First-principles data

BaSn2SrZn2 [P-3m1], -2.4% biaxial strain in the (0001) plane, other dimensions held; PBEsol; calculated energy gap 0.0 eV
Mo3S6Se2W [Imm2]; LDA (VWN); calculated energy gap 0.7 eV
Br2Cl2I2Rb2Te [C2/m], -1.5% uniaxial strain along [010]; r2SCAN; calculated energy gap 2.0 eV
CrCu2Se4 [P-42m]; rev-vdW-DF2+SOC (remark: doubtful: the gap is so narrow that the bands may be crossed or inverted); calculated energy gap 0.0 eV
C7H10N2O2 [P-1], at 6 GPa; HSE06+D3(BJ); calculated energy gap 5.5 eV
C4Hf5O [Immm]; HISS; calculated energy gap 0.0 eV
HfNb2AlC2 [P63/mmc]; PBEsol+DMFT; calculated energy gap 0.0 eV
CuF6La [R-3m]; r2SCAN; calculated energy gap 1.4 eV
Ba2BiSbO6 [R-3]; GW (G0W0@HSE06); calculated energy gap 3.4 eV
Ca3Cl2Cu2O4 [I4/mmm], +1% biaxial strain in the (100) plane; LAK; calculated energy gap 0.0 eV [lab value: unstrained Ca3Cl2Cu2O4 (I4/mmm): band gap 1.4 eV (single crystal, 77 K, scanning tunnelling spectroscopy)]
CdHg2MgSe4 [Pmm2]; HSE06; calculated energy gap 1.1 eV
HgMg3SSe3 [Pm]; LDA; calculated energy gap 1.1 eV
C20H8N2S4 [P21/c]; rVV10; calculated energy gap 1.8 eV
Al3In2P3S3 [Pmm2]; HSE06; calculated energy gap 2.4 eV
CoRhTi4 [P4/mmm]; revTPSS; calculated energy gap 0.0 eV
BaCaSe4Ti [P2_1/m]; HSE06; calculated energy gap 2.6 eV